{"compound": "Mg2SrN2", "space_group": "P-3m1", "system": "+1% biaxial strain in the (0001) plane", "method": "AM05", "V/N [Å^3/atom]": 14.5}
{"compound": "MgSnN2", "space_group": "I-42d", "method": "r²SCAN", "V/N [Å^3/atom]": 13.9}
{"compound": "AlCu3S4", "space_group": "I-42m", "system": "+1.5% uniaxial strain along [001]", "method": "PET-MAD-S 1.6 (machine-learned potential)", "V/N [Å^3/atom]": 17.9}
{"compound": "ZnSbSe", "space_group": "Pmn21", "method": "rev-vdW-DF2", "V/N [Å^3/atom]": 23.5}
{"compound": "CaBaPCl", "space_group": "R3m", "method": "GGA-PBEsol", "V/N [Å^3/atom]": 29.2}
{"compound": "SnNiF6", "space_group": "R-3", "system": "-3% uniaxial strain along [0001]", "method": "GGA-PBEsol", "V/N [Å^3/atom]": 13.1, "measured": "unstrained SnNiF6 (R-3): volume 13.18 Å³/atom (diffraction)"}
{"compound": "ordered In0.25Al0.75Sb", "space_group": "P3m1", "method": "r²SCAN+D3(BJ)", "V/N [Å^3/atom]": 30.4}
{"compound": "Zn6Se5O", "space_group": "Pm", "method": "GGA-PBEsol", "V/N [Å^3/atom]": 20.3}
{"compound": "YRhPt", "space_group": "Imma", "method": "GGA-PBEsol", "V/N [Å^3/atom]": 17.7}
{"compound": "ZrHfC2", "space_group": "R3m", "method": "r²SCAN", "V/N [Å^3/atom]": 16.2}
{"compound": "Al6CoLa", "space_group": "P4/mmm", "method": "r²SCAN-L", "V/N [Å^3/atom]": 18.3}
{"compound": "SnSi6C", "space_group": "P3m1", "method": "LDA", "V/N [Å^3/atom]": 18.7}